Computed values

Q: What does revPBE+D3 give for B2 TiNi (space group Pm-3m)?
A: The net magnetization is 0.0 μB/atom.

Task: estimate the vdW-DF3-opt2 result for rock-salt ILi.
Answer: orientation-averaged shear modulus G 15.2 GPa, aggregate Young's modulus 37.3 GPa, ν (polycrystalline) 0.225, elastic tensor component C11 41.8 GPa, elastic tensor component C12 13.1 GPa and elastic tensor component C13 13.1 GPa
Measurements on ILi (Fm-3m) find a shear modulus of 10.89 GPa (rock salt, single crystal, 295 K, Hill average of single-crystal constants, ultrasonic pulse), a Young's modulus of 27.45 GPa (NaCl structure, polycrystal, 298 K, Voigt-Reuss-Hill average of single-crystal constants, from single-crystal elastic constants), a Poisson's ratio of 0.264 (single crystal, 300 K), a C11 of 29.07 GPa (NaCl type, single crystal, 295 K) and a C12 of 14 GPa (single crystal, 298 K).

Q: What does revTPSS give for CrB-type BNi?
A: The formation enthalpy is -0.3 eV/atom.
Experimentally, BNi (Cmcm) has a formation enthalpy of -46 kJ/mol (quoted from thermochemical reference data).

Task: estimate the HSE result for DyAs (space group Fm-3m).
Answer: cell volume per atom 24 Å3/atom
Experimentally, it has a volume of 24.14 Å³/atom (diffraction).